DFT results

crystal, space group, case, method, remark, result, observed
HfSn2SiO8, P2/m, -, optB88-vdW, -, average electron effective mass 0.29 m0, -
VSn3S4Se4, P-3m1, -, PBE+D3(BJ), -, E_form -0.50 eV/atom, -
WMoTe4, P-6m2, -, LDA, -, atomic volume 23.8 Å3/atom, -
S2SeSn4Te, "Pm, monoclinic", "(001) biaxial strain, ε = +1.2%", LDA, -, hole effective mass (harmonic mean over directions) 1.300 m0, -
4H-ZnS, P63mc, -, PBEsol, -, calculated bandgap 2.12 eV, band gap 3.85 eV (4H)
ordered Sc0.5Al0.5N, "P3m1, trigonal", -, PET-OMAD-S+D3(BJ) (machine-learned potential), -, E_form -1.61 eV/atom, -
RhTa2, "I4/mcm, tetragonal", lattice parameters set to Zr2Rh values, r2SCAN, -, electronic density of states near the Fermi level (within about 0.2 eV) 0.993 states/eV per atom, -
AuC2N2Na, "R-3, rhombohedral", "(0001) biaxial strain, ε = +0.5%", r2SCAN, -, strain energy 0.015 meV per atom; mean biaxial stress (tension positive) 0.173 GPa, -
TaNbVN3, P3m1, +3.6% biaxial strain in the (0001) plane, PBE, -, a-axis lattice constant 3.005 Å; unit-cell edge length c 8.341 Å; density 9.337 g/cm³; average distance from each atom to its closest neighbor 2.209 Å; shortest Ta–X distance (X in the first shell) 2.236 Å; longest Ta bond length in the first coordination shell 2.250 Å, -
CoFeLa2O6, "P-1, triclinic", uniaxial strain ε = +4.5% along [100], PBEsol, -, longest O bond length in the first coordination shell 2.003 Å; mean transverse strain ε_trans -1.227 %, -
HfZrNb3N5, Imm2, -, rSCAN, -, electronic density of states near the Fermi level (within about 0.2 eV) 0.384 states/eV per atom, -
KLaO6Ti2, "Pmm2, orthorhombic", lattice parameters set to KLaHf2O6 values, PBE, -, average electron effective mass 1.55 m0, -
AlCo4Ni2Pt, "R-3m, rhombohedral", -, PET-OMat-S (machine-learned potential), -, minimum optical phonon frequency ω_min at the Γ point (imaginary modes negative) 83.69 cm^-1, -
cubic perovskite silver tantalate, -, "(001) biaxial strain, ε = +4.5%", PBEsol, -, density 8.407 g/cm³; average distance from each atom to its closest neighbor 2.173 Å; shortest O–X distance (X in the first shell) 1.945 Å; longest O bond length in the first coordination shell 2.068 Å; lattice strain perpendicular to the (001) planes -1.719 %, unstrained AgTaO3 (perovskite type): density 9.244 g/cm³ (X-ray cell volume)
Cd3Se2Te2Zn, "P3m1, trigonal", uniaxial strain ε = -1.5% along [0001], PBE, -, minimum optical phonon frequency ω_min at the Γ point (imaginary modes negative) 22.81 cm^-1, -
BaSrHf2O6, P4/mmm, +1% uniaxial strain along [110], PBE, -, calculated bandgap 3.66 eV, -
palladium, -, -, LDA, -, K0 235 GPa, bulk modulus 176 GPa (polycrystal)
B2NP, R3m, +0.75% biaxial strain in the (0001) plane, PBE, -, a-axis lattice constant 2.936 Å; unit-cell edge length c 14.44 Å; density 3.077 g/cm³; average distance from each atom to its closest neighbor 1.699 Å; shortest P–X distance (X in the first shell) 1.863 Å; longest P bond length in the first coordination shell 1.962 Å, -
Al3PAs2, Imm2, -, revPBE, -, hole effective mass (harmonic mean over directions) 0.268 m0; shear modulus (VRH average) 41.74 GPa; Young's modulus E in the Hill approximation 104.3 GPa, -
GeHfSiZr, "Pmm2, orthorhombic", -, revTPSS, -, electronic density of states near the Fermi level (within about 0.2 eV) 0.384 states/eV per atom, -
HfN4Sc3, "Pm-3m, cubic", uniaxial strain ε = -1.5% along [001], MACE-MPA-0 (machine-learned potential), -, "strain energy 3.385 meV per atom; σ (uniaxial, tension positive) -6.487 GPa", -
NbSF2, P4/mmm, -3% biaxial strain in the (001) plane, MS2, -, atomic volume 18.3 Å3/atom, -
ordered SnS0.6Se1.4, "P3m1, trigonal", -, r2SCAN+rVV10, doubtful: it includes the strain energy of another functional's geometry, E_form -0.47 eV/atom, -
B2 nickel monoaluminide, -, -, rSCAN, -, atomic volume 11.7 Å3/atom, volume 11.96 Å³/atom (diffraction)